Simulation summary

hexagonal close-packed elemental silver was studied in PET-OMAD-S (machine-learned potential), where its Voigt–Reuss–Hill shear modulus equals 40.85 GPa, its VRH Young's modulus equals 109.5 GPa, its stiffness matrix element C11 equals 173.9 GPa, its stiffness matrix element C12 equals 89.48 GPa, its stiffness matrix element C13 equals 80.70 GPa and its stiffness matrix element C33 equals 183.2 GPa. In experiments on Ag (Fm-3m), the shear modulus is 28 GPa (approximate). In experiments on Ag (fcc, Fm-3m), the Young's modulus is 83 GPa.
Nb2CAs MAX phase was studied in PET-OMAD-S (machine-learned potential), where its Voigt–Reuss–Hill shear modulus equals 117.3 GPa, its VRH Young's modulus equals 295.5 GPa, its stiffness matrix element C11 equals 319.5 GPa, its stiffness matrix element C12 equals 108.0 GPa, its stiffness matrix element C13 equals 165.9 GPa and its stiffness matrix element C33 equals 346.0 GPa.
Within MACE-MPA-0 (machine-learned potential), zirconium platinum germanide (ZrPtGe) [F-43m] is found to have a Voigt–Reuss–Hill shear modulus of 55.69 GPa, a VRH Young's modulus of 150.1 GPa, a stiffness matrix element C11 of 214.2 GPa, a stiffness matrix element C12 of 139.3 GPa, a stiffness matrix element C44 of 72.64 GPa and a VRH Poisson's ratio of 0.348.
cubic barium fluoride [Fm-3m] (at 8 GPa) was studied in PBEsol, where its Voigt–Reuss–Hill shear modulus equals 25.89 GPa, its VRH Young's modulus equals 71.45 GPa, its stiffness matrix element C11 equals 129.8 GPa, its stiffness matrix element C12 equals 83.57 GPa and its stiffness matrix element C44 equals 27.92 GPa. Experimentally, BaF2 (Fm-3m) at ambient pressure has a shear modulus of 25.5 GPa (298 K, ultrasonic pulse superposition), a Young's modulus of 65.8 GPa, a C11 of 91.99 GPa (single crystal, 298 K), a C12 of 40 GPa (300 K) and a C44 of 25.3 GPa (293 K).
Within PBEsol, rock-salt barium selenide [Fm-3m] (+1% isotropic strain within the (001) plane) is found to have a Voigt–Reuss–Hill shear modulus of 22.13 GPa, a VRH Young's modulus of 55.45 GPa, an energy difference ΔE with respect to the unstrained lattice of 1.972 meV atom⁻¹, a mean in-plane stress (negative in compression) of 0.962 GPa and a VRH Poisson's ratio of 0.253.
B2 YZn [Pm-3m] was studied in PET-OMAD-S (machine-learned potential), where its Voigt–Reuss–Hill shear modulus equals 30.31 GPa, its VRH Young's modulus equals 77.68 GPa, its stiffness matrix element C11 equals 83.13 GPa, its stiffness matrix element C12 equals 47.39 GPa, its stiffness matrix element C44 equals 43.17 GPa and its VRH Poisson's ratio equals 0.282. In the lab, it shows a C11 of 94 GPa, a C12 of 46.5 GPa (single crystal, single-crystal measurement) and a C44 of 47.3 GPa (single crystal, single-crystal measurement).
Within LDA, galena (lead sulphide) (rock-salt (B1) input geometry) is found to have a Voigt–Reuss–Hill shear modulus of 35.12 GPa, a VRH Young's modulus of 89.73 GPa, a stiffness matrix element C11 of 168.0 GPa, a stiffness matrix element C12 of 16.73 GPa, a stiffness matrix element C44 of 19.80 GPa and a VRH Poisson's ratio of 0.277. As measured, PbS (Fm-3m) has a shear modulus of 34.3 GPa (treated as isotropic solid), a Young's modulus of 84 GPa (cubic, polycrystal, 293 K), a C11 of 127 GPa (galena, single crystal, 298 K), a C12 of 29.8 GPa (cubic), a C44 of 24.8 GPa (cubic) and a Poisson's ratio of 0.267 (treated as isotropic solid).
Within PET-OMAD-S (machine-learned potential), O3-sodium cobalt oxide [R-3m] is found to have a Voigt–Reuss–Hill shear modulus of 84.86 GPa, a VRH Young's modulus of 214.6 GPa, a stiffness matrix element C11 of 311.7 GPa, a stiffness matrix element C12 of 95.74 GPa, a stiffness matrix element C13 of 90.43 GPa and a stiffness matrix element C33 of 213.4 GPa.